First-principles data

According to PBE+D3(BJ), a two-dimensional (2D) nanosheet of monoclinic PtS₄Sn [P2/m, monoclinic] (layer count 2) has an electron affinity of 4.8 eV.
According to BKS (force field), alpha-quartz O₂Si has a volume of 13 Å³/atom. In the lab, it shows a volume of 12.58 Å³/atom (298 K, diffraction).
At the HSE06@PBE level, a sheet of Sn3ZnO4 [Pmm2] (3 layers) shows a theoretical smallest direct gap of 1.967 eV.
According to PBEsol, the (11-20) facet of trigonal ordered InAs₀.₅Sb₀.₅ [P3m1, trigonal] (thickness t = 4.4 Å) has a surface energy of 0.4 J/m2.
At the SevenNet-l3i5 (machine-learned potential) level, the (10-10) facet of hexagonal CdSe (thickness t = 14.9 Å) shows a surface energy of 0.2 J/m2.
According to PBEsol, the (100) facet of MnP-type FeP (thickness t = 7.6 Å) (remark: not the ground state) has a net magnetic moment of 0.5 μB/atom.
According to LDA, a neutral Sn monovacancy in hexagonal CuSn₃Zr₅ [P6₃/mcm, hexagonal] (36 atoms per supercell, pure elements as reference) (remark: doubtful: it includes the strain energy of another functional's geometry) has a formation energy of 4.5 eV.
According to PBE+D3(BJ), a two-dimensional (2D) nanosheet of monoclinic BiSb₃Te₆ [Cm, monoclinic] (layer count 1) has a cleavage energy of 0.5 J/m2.
At the PBEsol+D3(BJ) level, a sheet of Bi2OS2 shows an ionization energy of 5.3 eV.
According to SevenNet-l3i5 (machine-learned potential), orthorhombic GePdPtSi [Pmc2₁, orthorhombic] (remark: without LO-TO splitting) has a highest zone-center phonon frequency of 353 cm-1.
At the HSE06@PBE level, a thin film exposing the (111) face of CaF₂ (ca. 13 Å thick, outermost fluorine exchanged for bromine) shows a theoretical smallest direct gap of 5.410 eV.
According to LDA, Ge-site vanadium (site 2 of 3) in monoclinic ordered Ge₁.₅Si₁.₅N₄ [Cc, monoclinic] (1 out of 6) (remark: doubtful: it includes the strain energy of another functional's geometry) has a substitution energy of -1.0 eV.
According to SevenNet-0 (machine-learned potential), a neutral O interstitial in cubic Pd [Fm-3m, cubic] (27 atoms per supercell, pure elements as reference) has a formation energy of 0.9 eV.
At the SCC-DFTB (tight binding) level, the (0001) facet of 2H-Ag (thickness t = 9.6 Å) shows a density of states within about 0.2 eV of the Fermi level of 0.362 states/eV per atom.
At the LAK level, a neutral Ge monovacancy (4-fold site) in orthorhombic Ge₂N₄Si [Imma, orthorhombic] (28 atoms per supercell, pure elements as reference) (remark: doubtful: it includes the strain energy of another functional's geometry) shows a formation energy of 7.5 eV.
At the LDA level, the (010) surface of Ga3AlAs4 [Cm] (7.9 Å film) shows an ionization energy of 5.5 eV.
At the PBEsol level, monoclinic Mo₂TaW [P2/m, monoclinic] shows a density of states within about 0.4 eV of the Fermi level of 0.466 states/eV per atom.
According to HSE06, trigonal Mg₆S₄SeTe [P3m1, trigonal] has a theoretical widest gap near the Fermi level of 2.118 eV and a theoretical gap between filled and empty levels of 2.118 eV.
According to LDA, monoclinic BaCsSb₄ [Pm, monoclinic] has a density of states within about 0.4 eV of the Fermi level of 0.355 states/eV per atom.
According to rev-vdW-DF2, PtNiCuAl3 [R3m] has a density of states within about 0.4 eV of the Fermi level of 0.506 states/eV per atom.
According to PBEsol, a neutral C interstitial in tetragonal Nb₅Te₄ [I4/m, tetragonal] (supercell of 27 atoms) has a density of states within about 0.4 eV of the Fermi level of 0.615 states/eV per atom.
At the HSE06 level, a neutral Zn vacancy (site 2 of 2) in CdZnO2 [P3m1] (32-atom cell) shows a theoretical widest gap near the Fermi level of 0.707 eV, a theoretical gap between filled and empty levels of 0.062 eV, a net spin moment of the cell of 1.999 μB and a largest spin moment on one atom of 0.471 μB.
According to LDA, the (101) facet of tetragonal CoNiSi₄ [P4/mmm, tetragonal] (thickness t = 12.3 Å) has a surface energy of 1.7 J/m2.
According to TPSS, a two-dimensional (2D) nanosheet of rhombohedral InSe [R3m, rhombohedral] (layer count 2) has an electron affinity of 4.5 eV. In the lab, InSe (layered, R3m) shows an electron affinity of 4.45 eV (few layers).
At the r²SCAN level, N-site O (site 2 of 5) in trigonal Ga₆N₅P [P3m1, trigonal] (1 out of 15) shows a substitution energy of -0.7 eV.
At the r²SCAN level, a Hf substitutional in hexagonal close-packed Zr (4.17% Hf doping) shows a density of states within about 0.4 eV of the Fermi level of 0.926 states/eV per atom.
According to PBE+D3(BJ), the (11-20) facet of rhombohedral ordered Si₀.₅Ge₀.₂₅Sn₀.₂₅ [R3m, rhombohedral] (H-terminated 8.3 Å slab) has an ionization energy of 4.6 eV.
According to PBE, the (11-20) facet of trigonal ordered In₀.₅Ga₀.₅Sb [P3m1, trigonal] (thickness t = 6.7 Å) has an electron affinity of 4.4 eV.
At the PBE+D3(BJ)+U level, the (10-10) surface of wurtzite ZnO [P63mc] (5.6 Å film) (remark: doubtful: it includes the strain energy of another functional's geometry) shows a surface energy of 1.1 J/m2.
According to MACE-MPA-0 (machine-learned potential), triclinic KLi₄NbO₅ [P-1, triclinic] has a formation energy of -2.3 eV/atom.
According to HSE06, Pt-site In in a sheet of PtSe₂ (8.33% In doping) has an ionization energy of 6.1 eV.
At the WC level, the (11-20) facet of CuPt-ordered GaP₀.₅As₀.₅ (thickness t = 6.0 Å) shows an electron affinity of 4.9 eV.